r2SCAN meta-GGA predicts that the (100) face of ZrO$_{2}$ (zirconium(IV) oxide) [P4$_{2}$/nmc, tetragonal] (3.6 Å film) has a surface energy σ of 1.04 J m-2. When ZrO2 (tetragonal, P42/nmc) is measured, the mean surface energy is 0.9 J/m² (powder, nanostructure, surface enthalpy, nanocrystalline, area from XRD crystallite size, oxide melt solution calorimetry).
PBE0@PBE predicts that zinc-blende Si$_{0.5}$Ge$_{0.5}$(110) surface (15.8 Å film, hydrogen-capped) has a calculated direct gap E$_{g}$,dir of 2.217 eV.
DFT (PBE) gives SnGe$_{4}$C [P3m1, trigonal] a cell parameter a of 3.922 Å and a unit-cell parameter c of 9.859 Å.
DFT (PBEsol) gives ordered K$_{0.75}$Rb$_{0.25}$NaTe [P$\bar{4}$3m, cubic] (remark: doubtful) a hole effective mass m$_{h}$* harmonically averaged over directions of 8.001 m_e and a highest zone-center phonon frequency of the computed cell of 160.6 1/cm.
DFT (PBE) predicts that ordered CoAl$_{0.5}$Ga$_{0.5}$ [P4/mmm, tetragonal] has a D$_{calc}$ of 7.569 g/cm³, a mean nearest-neighbour (NN) spacing of 2.482 Å, an average distance d$_{avg}$ from Ga to the 8 nearest atoms of 2.482 Å and an average distance d$_{avg}$ from Al to the 8 nearest atoms of 2.482 Å.
DFT (PBEsol) gives the (111) surface of bcc Fe [Im-3m] (4.0 Å film) a surface energy σ of 3.10 J m-2. In experiments on Fe (Im-3m), the mean surface energy is 2 J/m² (rounded value).
DFT (PBEsol) predicts that rock-salt HfN [Fm-3m] has a density of electronic states g(E) within roughly 0.4 eV on either side of the Fermi level of 0.304 states/eV per atom.
DFT (PBE) predicts that a (110)-oriented film of WGeSi (about 9 Å thick) has a vacuum work function of 4.37 eV.
DFT (PBEsol) predicts that Cu$_{2}$HfP$_{2}$(0001) surface [P$\bar{3}$m1, trigonal] (6.1 Å film) has a surface energy σ of 0.79 J m-2.
DFT (PBEsol) gives La substituting for Mg (site 2 of 2) in Mg2CdZnO4 [Cm] (1 in 8) (remark: doubtful: it includes the strain energy of another functional's geometry) a substitutional energy of -0.74 eV.
PET-OMAD-S (machine-learned potential) gives ordered Ta$_{0.25}$Nb$_{0.75}$N [C2, monoclinic] a transverse acoustic velocity v$_{T}$ in polycrystalline form of 4.348 km/s and a θ$_{D}$ from elastic constants of 652.0 K.
PBE+D3(BJ) predicts that a 2D sheet of GeSSe [P3m1, trigonal] (2 layers) has a mean nearest-neighbour (NN) spacing of 2.478 Å, a vertical height h between the lowest and highest atoms of 8.755 Å and an average layer spacing d$_{avg}$ of 5.847 Å.
GLLB-SC gives In2SeS [P3m1] a conduction-band effective mass of 0.14 m_e.
MACE-MPA-0 (machine-learned potential) gives HfNbTi$_{2}$O$_{8}$ [Cmm2, orthorhombic] a V/N of 11.7 Å^3/atom.
HSE06@PBE gives Ga$_{2}$AlAs$_{3}$(11$\bar{2}$0) surface [P3m1, trigonal] (4.0 Å film) a calculated band-gap energy of 2.41 eV.
DFT-LDA predicts that Sb2SeSTe [P2/m] has a V/N of 26.4 Å^3/atom.
DFT (PBE) predicts that the (11-20) surface of PdAg3 [P-6m2] (4.2 Å film) (remark: doubtful) has a density of electronic states g(E) within roughly 0.2 eV on either side of the Fermi level of 0.498 states/eV per atom.
SevenNet-0 (machine-learned potential) predicts that GeSi$_{13}$ [R3m, rhombohedral] has an elastic stiffness constant C$_{44}$ of 43.95 GPa.
DFT-LDA predicts that the C$_\text{N}$ defect (next to 1 Si) in ZnSiN$_{2}$ (zinc silicon nitride) [R3m, rhombohedral] (1 in 14) (remark: doubtful: it includes the strain energy of another functional's geometry) has a substitutional energy of 4.07 eV.
DFT-LDA predicts that Y6AlGaC2 [Fm-3m] has a calculated gap between the highest occupied and lowest unoccupied levels of 0.000 eV.
optB88-vdW predicts that a 2D sheet of GeGaSbTe$_{4}$ [R3m, rhombohedral] (1 layer) (remark: doubtful: it includes the strain energy of another functional's geometry) has a formation energy per atom of -0.07 eV atom⁻¹.
DFT (PBE) predicts that the Bi$_\text{Ti}$ defect (site 2 of 2) in ordered Hf$_{0.25}$Zr$_{0.25}$Ti$_{0.5}$O$_{2}$ [Imm2, orthorhombic] (1 in 6) (remark: doubtful) has a net μ$_{spin}$ per cell of 0.333 μ_B and a largest local magnetic moment (spin contribution) of 0.086 μ_B.
HSE06@PBE gives the (001) surface of diamond cubic Si [Fd-3m] (10.9 Å film, hydrogen-capped) a calculated band-gap energy of 1.84 eV. In experiments on bulk Si (adamantine, Fd-3m), the band gap is 1.12 eV (300 K).
DFT (PBEsol) predicts that CdHg$_{5}$Te$_{6}$ [P1, triclinic] has a calculated largest eigenvalue gap in the neighborhood of the Fermi level of 0.332 eV and a calculated gap between the highest occupied and lowest unoccupied levels of 0.332 eV.
HSE06@PBE gives a sheet of InTe [R3m] (2 layers) a calculated direct gap E$_{g}$,dir of 1.555 eV. Experiment gives InTe (P63/mmc) a band gap of 1.8 eV (film, 2 layers, scanning tunnelling spectroscopy).
MACE-MPA-0 (machine-learned potential) predicts that Be$_{3}$La$_{2}$As$_{4}$ [P$\bar{6}$m2, hexagonal] has a V/N of 24.5 Å^3/atom.
DFT (PBE) predicts that the V$_\text{Si}$[0] defect in CaPd$_{2}$Si$_{2}$ [I4/mmm, tetragonal] (25-atom cell) has a density of electronic states g(E) within roughly 0.4 eV on either side of the Fermi level of 0.499 states/eV per atom.
PET-OMat-S (machine-learned potential) predicts that Mo substituting for Ti in TiNbC2 [R-3m] (1 in 7) has a substitutional energy of 1.85 eV.
r2SCAN meta-GGA gives Si$_{6}$Sn$_{5}$Ge [P31m, trigonal] a bulk modulus B of 66 GPa.
DFT (PBEsol) predicts that MgZnSe2 [P3m1] has a formation energy per atom of -0.92 eV atom⁻¹.
PBE+D3(BJ) predicts that a 2D sheet of MoReS$_{4}$ [Pmmn, orthorhombic] (2 layers) has a vacuum work function of 4.37 eV.
rSCAN gives HfSn$_{3}$O$_{8}$ [Immm, orthorhombic] (remark: doubtful: it includes the strain energy of another functional's geometry) a formation energy per atom of -2.36 eV atom⁻¹.